Formula	Space group	Case	Method	Remark	Result	experiment
K3Ag3As2	R-3m	-	r²SCAN+rVV10	-	G-modulus 14 GPa; Young's modulus 35 GPa	-
β-trisilicon tetranitride	-	-	HSE	-	calculated lowest direct bandgap 6.00 eV	Si3N4 (cubic spinel, Fd-3m): band gap = 4.8 eV (powder, soft X-ray absorption and emission spectroscopy)
Zr3FeB4	Pmmm	no spin	r²SCAN	-	G-modulus 160 GPa; Young's modulus 382 GPa	-
NaLiC2O4·8H2O	P-1	-	r²SCAN+rVV10	-	G-modulus 11 GPa; Young's modulus 27 GPa	-
2H-niobium(IV) telluride	-	-	r²SCAN+rVV10	the magnetic order is undecided	max. atomic moment 0.59 μ_B; saturation magnetic polarisation Js 0.00 T; modulus of the electron spin polarization P(EF) 0.00 %; E(lowest non-FM order) − E(FM) -1 meV per magnetic atom	-
Fe3B2	P4/mbm	-	r²SCAN	-	shear strain at peak stress 25 %; τ_ideal on (001) along [100] 31.1 GPa	-
AlHTe	C2/m	-	r²SCAN+rVV10	-	average volume per atom 21.4 Å^3/atom	-
CoGaNbS4	Pm	-	r²SCAN+rVV10	-	max. atomic moment 2.08 μ_B; saturation magnetic polarisation Js 0.00 T; modulus of the electron spin polarization P(EF) 0.00 %; E(lowest non-FM order) − E(FM) -55 meV per magnetic atom	-
Ni3BeSi4	R-3m	-	r²SCAN	-	compression modulus 181 GPa	-
Sc4Si3	P-31m	-	r²SCAN	-	ΔEf -0.73 eV per atom	-
silver(II) chloride (AgCl2)	C2/m	-	r²SCAN+rVV10	-	max. atomic moment 0.35 μ_B; saturation magnetic polarisation Js 0.00 T; E(lowest non-FM order) − E(FM) -25.5 meV per magnetic atom	-
Na19Sm13Bi8O40	P1	-	HSE	4f levels left out	calculated bandgap 1.49 eV	-
perovskite BiRhO3	-	-	derived from r²SCAN and from the RPA on formation and cohesion (on r²SCAN's orbitals)	-	RPA–DFT formation energy discrepancy 0.01 eV per atom	-
Nb2MoO6	P-1	-	r²SCAN	-	average volume per atom 10.9 Å^3/atom	-
Cs4ON10(111) surface	C2	-	r²SCAN+rVV10	perhaps lowered by a distortion	surface energy γ 0.28 J m-2	-
ordered Na0.5Li1.5MoTcO6	Pn-3	-	r²SCAN	-	ΔEf -2.04 eV per atom	-